First-principles data

Crystal & Space group & System & Method & Result & measured \\
\hline
Sc$_{2}$HfB$_{4}$N & R$\bar{3}$m & spin-orbit: if heavy & the bands' velocities (r2SCAN, with PBEsol's spin-orbit correction) & plasma frequency (r2SCAN, with any SOC correction) 3.97 eV & - \\
RuSn2 & Cmce & - & r2SCAN & net spin moment 0.00 μ_B/atom & - \\
(10$\bar{1}$0) Mg$_{2}$Pd surface & P6$_{2}$22 & - & r2SCAN & work function 3.54 eV & - \\
Bi$_{2}$Ti$_{3}$O$_{9}$ & C2/c & - & r2SCANh & formation energy from the elements -2.59 eV per atom & - \\
W5Ir2B14 & P21/m & - & r2SCAN & modulus of elasticity in shear 256 GPa; elastic modulus 607 GPa & - \\
Sc$_{2}$H$_{2}$S & P$\bar{3}$m1 & - & r2SCAN & volume per atom 12.5 A^3/atom & - \\
LiScAu & Cmcm & - & BEEF-vdW & volume per atom 18.9 A^3/atom & - \\
(001) TeO$_{2}$ surface & Pbca & - & r2SCAN+rVV10 & γ$_{surf}$ 0.26 J/m² & - \\
Zr$_{3}$S$_{4}$ & Cmmm & - & Meep, on r2SCAN & 365 nm extinction ratio as a wire-grid polarizer 9.3 dB; transmittance of the wire-grid polariser at a wavelength of 365 nm 67 % & - \\
LiMg$_{2}$In$_{3}$ & P4/mmm & spin-orbit: if heavy & r2SCAN & r2SCAN electron-phonon resistivity at 300 K in the lowest-resistivity direction, including any SOC correction 6.41 μΩ-cm; maximum-to-minimum directional resistivity ratio from r2SCAN with any spin-orbit coupling correction 1.62; phonon-limited resistivity at 77 K from the Ziman formula (r2SCAN, including any spin-orbit correction) 1.43 μΩ-cm; temperature coefficient of the phonon-limited resistivity at 300 K (r2SCAN, with any spin-orbit correction) 0.351 % per K; τ$_{Drude}$ (300 K, r2SCAN, SOC-corrected where applicable) 9.6 fs; plasma frequency (r2SCAN, with any SOC correction) 8.31 eV & - \\
Ho$_{2}$PdGe$_{6}$ & Amm2 & - & r2SCAN & formation energy from the elements -0.52 eV per atom & - \\
K$_{3}$GaI$_{6}$ & Cmc2$_{1}$ & - & HSE06 & calculated VBM–CBM gap 2.86 eV & - \\
WTe$_{7}$O$_{24}$ & P$\bar{1}$ & - & r2SCAN & calculated VBM–CBM gap 2.19 eV & - \\
TiV$_{2}$O$_{7}$ & Cc & - & r2SCAN+U+rVV10 & frequency of the lowest-lying optical mode -14 1/cm; maximum phonon frequency ω$_{max}$ at Γ (with NAC) 1056 1/cm & - \\
WFeGe & F$\bar{4}$3m & - & HSE06 & calculated direct gap E$_{g}$^dir 1.79 eV & - \\
V$_{2}$W$_{2}$O$_{11}$ & P$\bar{1}$ & - & r2SCAN+U & static dielectric constant ε$_{0}$ 74.9 & - \\
La$_{2}$CuSbS$_{5}$ & Pnma & - & PBEsol, harmonic & PBEsol frequency of the lowest zone-center optical mode (imaginary given as negative) -5 1/cm; PBEsol maximum zone-center phonon frequency without the nonanalytic term 338 1/cm; PBEsol-calculated frequency of the lowest-lying cell-doubling phonon (negative for an unstable mode) 10 1/cm; highest phonon frequency calculated with PBEsol 342 1/cm & - \\
La$_{3}$Ge$_{6}$N$_{11}$ & P4bm & - & HSE06, on the structure from r2SCAN & high-frequency dielectric constant (HSE06) 5.22 & - \\
Ag$_{2}$BeSnTe$_{4}$ & I$\bar{4}$ & - & r2SCAN & net spin moment 0.00 μ_B/atom & - \\
TiO(NO$_{3}$)$_{2}$ & P2$_{1}$/m & - & at 0 K, the Pockels tensor & maximum r$_{ij}$^S 0.00 pm/V; maximum clamped electro-optic figure of merit n³r/ε (ε along the field) 0.00 pm/V; largest n³r at constant strain 0.00 pm/V & - \\
KBa2HfTe5 & Cmcm & - & r2SCAN+rVV10 & bulk elastic modulus 28 GPa & - \\
V$_{2}$Mo & P$\bar{3}$m1 & - & r2SCAN & net spin moment 0.00 μ_B/atom & - \\
VFeRuAl & F-43m & - & HSE06 & calculated VBM–CBM gap 0.76 eV & - \\
RbAu$_{5}$ & P6/mmm & - & phonons alone in r2SCAN, at 300 K & electronic mean free path ℓ at T = 300 K calculated with r²SCAN 14.5 nm & - \\
Tl3Sc3Te2Se4 & C2/m & - & r2SCAN & formation energy from the elements -1.32 eV per atom & - \\
Sr$_{2}$TiTaO$_{6}$ & Fm$\bar{3}$m & - & r2SCAN & transparency bandwidth above the lowest plasmon energy 2.98 eV; spectral bandwidth of optical hyperbolicity 0.00 eV; CIELAB chroma 19; CIE 1976 lightness (L*) 24; a* (CIE 1976 L*a*b*) -8; b* value -17 & - \\
InGa$_{3}$N$_{4}$ & Cm & - & Boltzmann equation in the hybrid HSE06 & ratio of coherences' conductivity κ$_{C}$ to total lattice thermal conductivity at 300 K (Boltzmann equation, HSE06) 0.00 %; lattice thermal conductivity anisotropy ratio κ$_{max}$/κ$_{min}$ at 300 K (BTE, HSE06) 1.38; phonon thermal conductivity κ$_{ph}$ in the direction where it is lowest, from the Boltzmann equation with HSE06 at 300 K 72.11 W/m-K; phonon ⟨Γ/ω⟩ at 300 K (HSE06, BTE) 0.30 %; average κ$_{L}$ at 300 K (HSE06, BTE) 84.12 W/m-K; HSE06 mean lattice thermal conductivity κ$_{lat}$ at 300 K including boundary scattering in 20 nm grains 10.9 W/m-K & In0.25Ga0.75N (alloy, P63mc): thermal conductivity = 2.8 W/(m K) (film, 608 nm, 295 K, time-domain thermoreflectance) \\
Zr$_{2}$Se$_{2}$S & Fddd & - & r2SCAN, from the optical spectrum & ħω_p (Drude) 3.41 eV & - \\
ScGaNb$_{2}$O$_{8}$ & Cm & - & r2SCAN & bulk elastic modulus 175 GPa & - \\
Th(CN2)2 & Fddd & - & r2SCAN & formation energy from the elements -0.84 eV per atom & - \\
Lu3O4Br & Cmcm & temperature: 300 & r2SCAN & c-axis lattice thermal conductivity at 300 K from the Boltzmann transport equation with r2SCAN 7.43 W/m-K & - \\
LuPb$_{3}$ & Pm$\bar{3}$m & spin-orbit: if heavy & Eliashberg theory (on r2SCAN's linear response, with PBEsol's spin-orbit correction) & superconducting T$_{c}$ within the isotropic approximation to Eliashberg theory 5.5 K; anisotropic Migdal–Eliashberg critical temperature T$_{c}$ (r²SCAN, SOC-corrected where applicable) 5.7 K; electron-phonon coupling strength 1.43; r2SCAN logarithmically averaged phonon energy ħω_log, with the spin-orbit coupling correction if any 4.4 meV; γ (r2SCAN, with SOC correction if any) 15.45 mJ/(mol K²); London magnetic penetration depth of the defect-free crystal (r2SCAN plus any SOC correction) 58 nm & - \\